DFT results

Within r²SCAN, K24Ag7FeF48 (No. 2) is found to have an energy of formation of -2.42 eV per atom.
Experiment gives CdAs2 (I4122) a formation enthalpy of -0.08084 eV/atom (emf of a molten-salt cell). CdAs2 (No. 98) was studied in r²SCAN+rVV10, where its energy of formation equals -0.13 eV per atom.